Computed values

Calculations on ordered In₀.₅Al₀.₂₅Ga₀.₂₅P₀.₇₅As₀.₂₅ (space group Pmm2) (at p = 3 GPa) with PBE yield a calculated energy gap of 1.1 eV. With PBE, we obtain for CrRe₂O₉ (space group P4/mmm) a calculated energy gap of 0.0 eV. With HSE06, we obtain for spinel MnIn₂O₄ ((001) in-plane biaxial strain of +1.5%) a calculated energy gap of 2.0 eV. With rSCAN, we obtain for HfWZr₂S₈ (space group C2/m) a calculated energy gap of 0.0 eV. Calculations on magnesium silicon nitride (MgSiN₂) (space group P-6m2) with WC yield a calculated energy gap of 0.1 eV. As measured, MgSiN2 (wurtzite-type superstructure, orthorhombic, Pna21) has a band gap of 5.6 eV (powder, X-ray absorption and emission spectroscopy). Calculations on ordered Ge₁.₅Si₁.₅N₄ (space group R3) (using the Hf₃Si₃N₈ cell parameters) with HSE06@PBE yield a calculated energy gap of 1.6 eV. With GW (G0W0 from PBE), we obtain for B1 rubidium bromide (at p = 4 GPa) a calculated energy gap of 7.1 eV. Measurements on RbBr (rock salt, Fm-3m) at ambient pressure find a band gap of 7.2 eV (mostly low-temperature values). With AM05, we obtain for Pt₂AuSn (space group Fm-3m) a calculated energy gap of 0.0 eV. Calculations on ordered WNbSe₃.₅Te₀.₅ (space group Pm) with HSE03 yield a calculated energy gap of 0.0 eV. Calculations on AsSbSeTe2 (space group Cm) with HSE06 yield a calculated energy gap of 0.2 eV. Calculations on PtPdNi₂Ge₄ (space group Pm) ((001) in-plane biaxial strain of +0.75%) with BLYP yield a calculated energy gap of 0.0 eV. With optB88-vdW, we obtain for Cu₆SbAsSe₈ (space group Amm2) a calculated energy gap of 0.0 eV. Calculations on Cd3ZnTe2Se2 (space group Amm2) (-1.2% uniaxial strain along [001]) with vdW-DF-cx yield a calculated energy gap of 0.6 eV. With LAK, we obtain for Ti₆CN₅ (space group P2/m) (uniaxial strain ε = +3% along [010]) a calculated energy gap of 0.0 eV. Calculations on CdSiMoO6 (space group P312) (+3.6% uniaxial strain along [1-100], other dimensions held) with BLYP yield a calculated energy gap of 1.6 eV. Calculations on Cs₂TlBiF₆ (space group Fm-3m) with LDA yield a calculated energy gap of 2.3 eV. Calculations on PtNi₃ (space group Pmmm) (uniaxial strain ε = +1.6% along [010]) with WC yield a calculated energy gap of 0.0 eV. Calculations on Cd₃Mg₃SSe₅ (space group P3m1) with PBEsol yield a calculated energy gap of 1.2 eV. With PBE+D3(BJ), we obtain for MgZnSnO₄ (space group Imma) ((001)-plane biaxial strain: +3%, cell clamped out of plane) a calculated energy gap of 1.3 eV. Calculations on RuNbO₄ (space group Cmmm) with HSE06 yield a calculated energy gap of 0.0 eV. Calculations on In₅Cl₉ (space group R-3c) ((0001)-plane biaxial strain: +2.4%, cell clamped out of plane) with LAK yield a calculated energy gap of 3.3 eV. With PBE0, we obtain for spinel ZnCr2S4 (space group Fd-3m) (-1.5% uniaxial strain along [001]) a calculated energy gap of 2.3 eV. With LDA (VWN), we obtain for Cs₂AgInI₆ double perovskite a calculated energy gap of 0.0 eV. Calculations on ordered PbS₀.₁₂₅Se₀.₈₇₅ (space group Pmmm) with LDA yield a calculated energy gap of 0.2 eV. With optB88-vdW, we obtain for ordered W₀.₅Mo₀.₅O₃ (space group Pm) (uniaxial strain ε = +2.4% along [010]) a calculated energy gap of 1.2 eV. Calculations on NaGdO2 (space group I41/amd) (+1% biaxial strain in the (001) plane) with r2SCAN0 yield a calculated energy gap of 6.1 eV. Calculations on manganese diboride (MnB₂) (space group P6/mmm) (under +6.75% shear between [11-20] and [0001]) with SCAN (remark: not the ground state) yield a calculated energy gap of 0.0 eV. Experimentally, unstrained MnB2 (P6/mmm) has a band gap of 0 eV (a metal, no gap). Calculations on BaCaLuAsO6 (space group F-43m) with r²SCAN yield a calculated energy gap of 3.7 eV. Calculations on Fe2CoPd2Ni3 (space group C2/m) (+1.6% biaxial strain in the (010) plane) with PBEsol yield a calculated energy gap of 0.0 eV. With GW (G0W0 from PBE), we obtain for ScPbPBr₂ (space group P-6m2) a calculated energy gap of 1.6 eV. Calculations on Rb₃Bi (space group Fm-3m) (at p = 2 GPa) with HSE06 yield a calculated energy gap of 1.0 eV. Calculations on BiNbTe₄ (space group Imma) ((010) in-plane biaxial strain of +1%) with LAK (remark: doubtful: so small a gap may close between the k-points) yield a calculated energy gap of 0.0 eV.